crystal  space group  case  experiment  method  remark  result
WMoN2  P-3m1  +3% uniaxial strain along [1-100]  -  DFT (PBEsol)  -  density of states N(E) averaged over approximately EF ± 0.2 eV 0.445 states/eV per atom; Fermi-surface average of vF 7.187 10⁵ m/s; energy relative to the unstrained structure 13.49 meV per atom; σ (uniaxial, tension positive) 14.56 GPa
hexagonal Ti6BSi2  P-62m  +1.6% equibiaxial strain in (0001), other strain components zero  -  DFT (r2SCAN)  -  density of states N(E) averaged over approximately EF ± 0.2 eV 0.570 states/eV per atom; energy relative to the unstrained structure 8.815 meV per atom; average in-plane normal stress (+ tensile, − compressive) 5.860 GPa
hexagonal CuTi  P-6m2  -  -  DFT (PBEsol)  -  density of states N(E) averaged over approximately EF ± 0.2 eV 1.080 states/eV per atom; Fermi-surface average of vF 2.854 10⁵ m/s
rhombohedral Cu3Ni  R-3m  -  -  DFT (PBE)  -  density of states N(E) averaged over approximately EF ± 0.2 eV 0.516 states/eV per atom
BaMn2Sb2  I4/mmm  -2.4% uniaxial strain along [110]  BaMn2Sb2 (I4/mmm): ordered moment = 3.83 μB (for Mn, at 6 K, by neutron diffraction, on a single crystal)  DFT (PBE)  not the ground state  density of states N(E) averaged over approximately EF ± 0.2 eV 0.819 states/eV per atom; spin polarisation near the Fermi level -37.89 %; highest spin magnetic moment among all atomic sites 4.046 Bohr magnetons
MnP-type iron monoarsenide  Pnma  +2.4% (010) biaxial strain  -  DFT-LDA  doubtful  density of states N(E) averaged over approximately EF ± 0.2 eV 0.365 states/eV per atom
orthorhombic MoVTi2N2  Imm2  under uniaxial strain of +2% in the [010] direction, other dimensions fixed  -  DFT-LDA  -  density of states N(E) averaged over approximately EF ± 0.2 eV 0.699 states/eV per atom; energy relative to the unstrained structure 6.602 meV per atom; σ (uniaxial, tension positive) 9.227 GPa
1T-tantalum(IV) selenide  -  -1% (0001) biaxial strain  -  DFT (PBEsol)  -  density of states N(E) averaged over approximately EF ± 0.2 eV 0.490 states/eV per atom; Fermi-surface average of vF 5.696 10⁵ m/s
hexagonal BiCuBa  P63/mmc  P = 1 GPa  -  DFT (r2SCAN)  -  density of states N(E) averaged over approximately EF ± 0.2 eV 0.081 states/eV per atom
orthorhombic ordered Hf0.5Ti0.5Ge  Pmma  +1.5% (001) biaxial strain  -  DFT (PBE)  -  density of states N(E) averaged over approximately EF ± 0.2 eV 0.520 states/eV per atom; energy relative to the unstrained structure 5.651 meV per atom; average in-plane normal stress (+ tensile, − compressive) 3.284 GPa
Ca2TiRuO6  P4/mmm  -  -  DFT (PBEsol)  -  density of states N(E) averaged over approximately EF ± 0.2 eV 0.340 states/eV per atom; spin polarisation near the Fermi level 1.69 %
LaInPb  I41md  -  -  revPBE  -  density of states N(E) averaged over approximately EF ± 0.2 eV 0.643 states/eV per atom